DFT results

LaYAl₂O₆ (#155), under biaxial strain of +2% in the (0001) plane / DFT-PBE / volume: 11.1 Å³ per atom
ordered PdSi₀.₂₅Ge₀.₇₅ (#11), at 6 gigapascals / DFT (LDA) / density of states within about 0.4 eV of the Fermi level: 0.269 states/eV per atom
ordered Hf₀.₅Ti₀.₅O₂ (#119) / DFT-PBE / volume: 13.0 Å³ per atom
ZrPtSe₄ (#13), under biaxial strain of +0.5% in the (100) plane / rev-vdW-DF2 / calculated smallest direct gap: 0.394 eV
Y₂TaPO₈ (#8), keeping the Ce₂TaPO₈ lattice / HSE06+D3(BJ) / calculated smallest direct gap: 4.936 eV
alpha-LiFePO₄, under biaxial strain of +1.6% in the (100) plane / revPBE (remark: not the ground state) / calculated band gap: 0.38 eV
HfFe6Ge6-type LuMn₆Sn₆, (10-11)-layered antiferromagnetic order / DFT-PBE / net moment: 0.00 μB per atom
antiperovskite Ca₃PbO (#221), at 3 gigapascals / DFT-PBEsol / lowest optical phonon at the zone centre (negative if imaginary): 103.5 cm⁻¹
ordered Sc₀.₇₅Al₀.₂₅N (#47), under biaxial strain of +1.5% in the (100) plane / MACE-MPA-0 (machine-learned potential) / lowest optical phonon at the zone centre (negative if imaginary): -166.3 cm⁻¹
Pb₂SnTiO₆ (#123) / PBE0 / calculated band gap: 3.78 eV
fluorite-type CoSi₂ (#225), +3% [111] uniaxial strain, lateral dimensions fixed / PET-OMat-S (machine-learned potential) (remark: without LO-TO splitting) / top optical phonon: 320 cm⁻¹
BiSbSe₂Te (#160) / GW (G0W0 from PBEsol) / calculated band gap: 0.57 eV [experiment: BiSbSe2Te (alloy, R-3m): band gap = 0.26 eV (5 K, onset of infrared transmittance)]
Ba₃TaTi₂O₉ (#123), at 6 gigapascals / DFT-PBEsol / density of states within about 0.4 eV of the Fermi level: 0.177 states/eV per atom
ordered W₀.₅Mo₀.₅Te₂ (#8), at 4 gigapascals / HSE06@PBE / calculated smallest direct gap: 1.327 eV
PtRuGeSi (#6) / DFT-PBE / energy of formation: -0.50 eV per atom
MnNi₃ (#123), +1.6% [001] uniaxial strain, lateral dimensions fixed / DFT-PBE / net moment: 0.00 μB per atom [experiment: unstrained MnNi3 (Cu3Au(L1_2) type, ordered, Pm-3m): saturation moment per atom = 1.1 μB (extrapolated to 0 K, highest reported value)]
Ge3Si2C3 (P3m1) / rev-vdW-DF2 / density of states within about 0.2 eV of the Fermi level: 0.192 states/eV per atom
SrY (#65) / DFT-PBEsol / volume: 38.1 Å³ per atom
Co₂NI (#115) / PET-MAD-S 1.6 (machine-learned potential) (remark: without LO-TO splitting) / top optical phonon: 558 cm⁻¹
HfSi₅N₈ (#82) / HSE06@PBE / calculated band gap: 4.79 eV
diamond-cubic Ge (#227) / DFT-PBE / volume: 24.0 Å³ per atom [experiment: volume = 22.63 Å³/atom (diffraction)]
hexagonal WO₃ (#191), at 8 gigapascals / DFT-r2SCAN / enthalpy relative to the P4/ncc structure: 117.5 meV/atom
Pb2ZrTiO6 (R3m), -0.5% biaxial strain in the (0001) plane / MACE-MPA-0+D3(BJ) (machine-learned potential) / volume: 13.6 Å³ per atom
TiAs (#194) / PET-MAD-S 1.6 (machine-learned potential) / volume: 17.3 Å³ per atom